DFT results

With r2SCAN+rVV10, we obtain for HfTe2(0001) [P-3m1] on Mo3Si(111) [Pm-3n] a work of interfacial separation of 1.57 J m-2, a minimum distance across the interface d_min of 2.70 Å and a contact potential difference of 0.832 eV. Calculations on aluminum orthoarsenate [P3121] with r2SCAN+rVV10 yield an incompressibility of 38 GPa. Experiment gives it a bulk modulus of 36 GPa (low-quartz type, single crystal, single-crystal X-ray diffraction in diamond-anvil cell). Calculations on MoSeS on phosphorene with HSE06 with r2SCAN's spin-orbit shift yield a theoretical band gap of phosphorene of 1.55 eV and a theoretical band gap of MoSeS of 1.94 eV. With r2SCAN+rVV10, we obtain for P63mc PbI2(0001) [4H polytype] on F-43m GaAs(110), fit 2 a work of interfacial separation of 0.204 J m-2, a minimum distance across the interface d_min of 3.81 Å and an interface dipole (ID) of -0.146 eV.